[DFT (PBEsol)] AuCu3-type YPt3: lattice constant a = 4.062 Å, density = 16.70 g/cm³, mean distance to the nearest neighbour = 2.872 Å, shortest distance from Pt to its first shell of neighbours = 2.872 Å, longest distance from Pt to its first shell of neighbours = 2.872 Å [observed: a = 4.075 Å (ordered Cu3Au type)]
[DFT (PBEsol)] quicklime, at 8 GPa: lattice constant a = 4.673 Å, density = 3.650 g/cm³, mean distance to the nearest neighbour = 2.337 Å, shortest distance from O to its first shell of neighbours = 2.337 Å, longest distance from O to its first shell of neighbours = 2.337 Å, change in volume = -5.865 % [observed: CaO (Fm-3m) at ambient pressure: a = 4.81 Å (powder, X-ray diffraction), density = 3.35 g/cm³ (theoretical (fully dense))]
[DFT (PBEsol)] B1 cadmium(II) oxide, under biaxial strain of -1.5% in the (111) plane: lattice constant a = 4.669 Å, density = 8.383 g/cm³, mean distance to the nearest neighbour = 2.335 Å, shortest distance from Cd to its first shell of neighbours = 2.335 Å, longest distance from Cd to its first shell of neighbours = 2.335 Å, strain normal to the (111) plane = 1.637 % [observed: unstrained CdO (rock-salt, Fm-3m): density = 8.2 g/cm³; unstrained CdO (sodium chloride structure, Fm-3m): a = 4.69 Å (298 K)]
[DFT (r2SCAN)] SnSi3 (Fmm2): lattice constant a = 4.024 Å, lattice constant b = 9.640 Å, lattice constant c = 10.18 Å, density = 3.414 g/cm³, mean distance to the nearest neighbour = 2.418 Å, shortest distance from Si to its first shell of neighbours = 2.373 Å
[DFT (r2SCAN)] Ta3VC2 (P3m1): lattice constant a = 3.067 Å, lattice constant c = 9.655 Å, density = 13.04 g/cm³, mean distance to the nearest neighbour = 2.142 Å
[DFT (PBEsol)] zinc-blende boron phosphide: lattice constant a = 4.518 Å, density = 3.010 g/cm³, mean distance to the nearest neighbour = 1.956 Å, shortest distance from B to its first shell of neighbours = 1.956 Å, longest distance from B to its first shell of neighbours = 1.956 Å [observed: a = 4.538 Å (zincblende, 298 K), density = 2.97 g/cm³ (sphalerite, theoretical (X-ray) density)]
[DFT (PBEsol)] InAl2P2As (I-4m2), under biaxial strain of +3% in the (001) plane: lattice constant a = 4.130 Å, lattice constant c = 16.46 Å, density = 3.616 g/cm³, mean distance to the nearest neighbour = 2.447 Å, shortest distance from P to its first shell of neighbours = 2.413 Å, longest distance from P to its first shell of neighbours = 2.550 Å
[DFT (PBEsol)] hcp Hf (P63/mmc), at 6 GPa: lattice constant a = 3.102 Å, lattice constant c = 4.926 Å, density = 14.44 g/cm³, mean distance to the nearest neighbour = 3.045 Å, shortest distance from Hf to its first shell of neighbours = 3.045 Å, longest distance from Hf to its first shell of neighbours = 3.102 Å [observed: Hf (α, hcp, P63/mmc) at ambient pressure: a = 3.206, c = 5.087 Å (298 K); Hf (α, hexagonal, P63/mmc) at ambient pressure: density = 13.31 g/cm³ (293 K)]
[DFT (PBEsol)] c-boron nitride: lattice constant a = 3.608 Å, density = 3.510 g/cm³, mean distance to the nearest neighbour = 1.562 Å [observed: a = 3.616 Å (cubic, 300 K), density = 3.47 g/cm³ (cubic, 298 K)]
[DFT (PBEsol)] rock-salt calcium selenide, at 3 GPa: lattice constant a = 5.762 Å, density = 4.134 g/cm³, mean distance to the nearest neighbour = 2.881 Å, shortest distance from Se to its first shell of neighbours = 2.881 Å, longest distance from Se to its first shell of neighbours = 2.881 Å, change in volume = -5.063 % [observed: CaSe (Fm-3m) at ambient pressure: density = 3.82 g/cm³; CaSe (rocksalt, Fm-3m) at ambient pressure: a = 5.91 Å]
[DFT (PBEsol)] zinc-blende aluminium phosphide, at 3 GPa: lattice constant a = 5.409 Å, density = 2.433 g/cm³, mean distance to the nearest neighbour = 2.342 Å, shortest distance from Al to its first shell of neighbours = 2.342 Å, longest distance from Al to its first shell of neighbours = 2.342 Å, change in volume = -3.177 % [observed: AlP (cubic, F-43m) at ambient pressure: a = 5.46 Å; AlP (zincblende, F-43m) at ambient pressure: density = 2.42 g/cm³ (298 K)]
[DFT (PBEsol)] cubic BAs (F-43m): lattice constant a = 4.775 Å, mean distance to the nearest neighbour = 2.067 Å, mean distance from B to its 4 nearest neighbours = 2.067 Å [observed: a = 4.777 Å (cubic, 298 K)]
[DFT (PBEsol)] rock-salt tantalum monocarbide: lattice constant a = 4.439 Å, density = 14.65 g/cm³, mean distance to the nearest neighbour = 2.220 Å, shortest distance from Ta to its first shell of neighbours = 2.220 Å, longest distance from Ta to its first shell of neighbours = 2.220 Å [observed: a = 4.455 Å (rock-salt (B1), most probable value of several determinations), density = 14.5 g/cm³ (fcc)]
[DFT (PBEsol)] alpha-boron suboxide: lattice constant a = 5.370 Å, lattice constant c = 12.26 Å, density = 2.631 g/cm³, mean distance to the nearest neighbour = 1.575 Å, shortest distance from O to its first shell of neighbours = 1.487 Å, longest distance from O to its first shell of neighbours = 1.487 Å [observed: a = 5.367, c = 12.325 Å, density = 2.65 g/cm³ (B4C type, powder, calculated from cell for B12O2, X-ray density)]
[DFT (PBEsol)] Ti (P6/mmm), -1% biaxial strain in the (0001) plane: lattice constant a = 4.469 Å, lattice constant c = 2.813 Å, density = 4.901 g/cm³, mean distance to the nearest neighbour = 2.658 Å, shortest distance from Ti to its first shell of neighbours = 2.580 Å, longest distance from Ti to its first shell of neighbours = 2.939 Å [observed: unstrained Ti (α, hcp, P63/mmc): density = 4.507 g/cm³; unstrained Ti (ω, P6/mmm): a = 4.625, c = 2.813 Å]
[DFT (PBEsol)] HfZrTi2N4 (I-4m2): lattice constant a = 4.394 Å, lattice constant c = 8.741 Å, density = 8.292 g/cm³, mean distance to the nearest neighbour = 2.160 Å
[DFT (PBEsol)] hcp Re (P63/mmc): lattice constant a = 2.750 Å, lattice constant c = 4.444 Å, density = 21.24 g/cm³, mean distance to the nearest neighbour = 2.731 Å [observed: a = 2.761 Å (hcp, 300 K), density = 21 g/cm³ (hcp, 293 K)]
[DFT (PBEsol)] PTO (P4mm), under biaxial strain of +2.25% in the (001) plane: lattice constant a = 3.958 Å, lattice constant c = 3.997 Å, density = 8.036 g/cm³, mean distance to the nearest neighbour = 2.022 Å, shortest distance from Ti to its first shell of neighbours = 1.787 Å, longest distance from Ti to its first shell of neighbours = 1.995 Å [observed: unstrained PbTiO3 (P4mm): density = 7.94 g/cm³; unstrained PbTiO3 (tetragonal perovskite, P4mm): a = 3.896, c = 4.144 Å (298 K)]
[DFT (PBEsol)] D022 vanadium trialuminide (I4/mmm): lattice constant a = 3.738 Å, lattice constant c = 8.246 Å, density = 3.801 g/cm³, mean distance to the nearest neighbour = 2.643 Å [observed: a = 3.777, c = 8.324 Å (powder X-ray diffraction)]
[DFT (PBEsol)] zinc(II) oxide (F-43m), -1.5% [111] uniaxial strain: lattice constant a = 4.542 Å, density = 5.769 g/cm³, mean distance to the nearest neighbour = 1.966 Å, shortest distance from O to its first shell of neighbours = 1.966 Å, longest distance from O to its first shell of neighbours = 1.967 Å, mean transverse strain = 0.468 % [observed: unstrained ZnO (P63mc): density = 5.66 g/cm³ (300 K); unstrained ZnO (zinc-blende, F-43m): a = 4.47 Å]
[DFT (PBEsol)] ScInN2 (P3m1), under biaxial strain of +1.2% in the (0001) plane: lattice constant a = 3.572 Å, lattice constant c = 5.351 Å, density = 5.273 g/cm³, mean distance to the nearest neighbour = 2.113 Å, shortest distance from In to its first shell of neighbours = 2.152 Å, longest distance from In to its first shell of neighbours = 2.180 Å
[DFT (PBEsol)] Pb2SnS2Se (I4/mmm), under biaxial strain of +0.75% in the (001) plane: lattice constant a = 4.210 Å, lattice constant c = 17.72 Å, density = 7.152 g/cm³, mean distance to the nearest neighbour = 2.927 Å, shortest distance from S to its first shell of neighbours = 2.887 Å, longest distance from S to its first shell of neighbours = 2.979 Å
[DFT (r2SCAN)] sodium hexafluoroantimonate(V) (Fm-3m), at 5 GPa: lattice constant a = 7.961 Å, density = 3.406 g/cm³, mean distance to the nearest neighbour = 1.904 Å, shortest distance from Sb to its first shell of neighbours = 1.876 Å, longest distance from Sb to its first shell of neighbours = 1.876 Å, change in volume = -10.90 % [observed: NaSbF6 (NaSbF6 type, cubic, Fm-3m) at ambient pressure: a = 8.184 Å]
[DFT (PBEsol)] antifluorite sodium telluride: lattice constant a = 7.237 Å, density = 3.042 g/cm³, mean distance to the nearest neighbour = 3.134 Å, shortest distance from Te to its first shell of neighbours = 3.134 Å, longest distance from Te to its first shell of neighbours = 3.134 Å [observed: a = 7.329 Å (antifluorite), density = 2.9 g/cm³]